* Pt-Al-Pb compound PtAlPb (F$\bar{4}$3m, #216): PBEsol DOS near E$_{F}$ (about ±0.2 eV) 0.323 states/eV per atom, mean carrier speed at the Fermi energy 9.874 10⁵ m/s, Voigt–Reuss–Hill shear modulus 23.64 GPa, Hill-averaged Young's modulus 66.02 GPa, C11 146.0 GPa, C12 86.27 GPa
* TlHF$_{2}$ (R$\bar{3}$m, #166), uniaxial strain ε = +0.5% along [0001]: r²SCAN calculated E$_{g}$ (direct) 4.758 eV
* La2NiZnSi2 (Pmm2): PBEsol (remark: doubtful: it relaxed to a cell whose proportions differ from the given one's by over 8%) min. optical phonon freq. at Γ (imag. as negative) 68.51 cm^-1, electron-phonon coupling strength λ 0.665, mean free path of electrons at 300 K 2.782 nm
* Ba$_{2}$Zn$_{2}$O$_{2}$SeTe (P3m1, #156): PBEsol min. optical phonon freq. at Γ (imag. as negative) 41.93 cm^-1
* Ce$_{4}$Mn$_{4}$SiGe$_{3}$ (I4mm, #107): PET-OMat-S (machine-learned potential) highest zone-center phonon frequency of the computed cell 334.1 cm^-1, mixing enthalpy with respect to P4/nmm CeMnSi and P4/nmm CeMnGe 1.79 meV atom⁻¹
* Ta-Al compound Ta$_{5}$Al (Cmmm, #65): PBEsol DOS near E$_{F}$ (about ±0.2 eV) 0.924 states/eV per atom
* Pb$_{3}$Sn$_{3}$SeS$_{5}$ (Cm, #8): r²SCAN min. optical phonon freq. at Γ (imag. as negative) 40.44 cm^-1
* palladium platinum fluoride (PdPtF$_{6}$) (R$\bar{3}$, #148): r²SCAN lattice parameter c 14.48 Å, ρ 6.511 g/cm^3, mean nearest-neighbour distance 1.988 Å [lab value: a = 5.038, c = 14.316 Å (single crystal, X-ray diffraction)]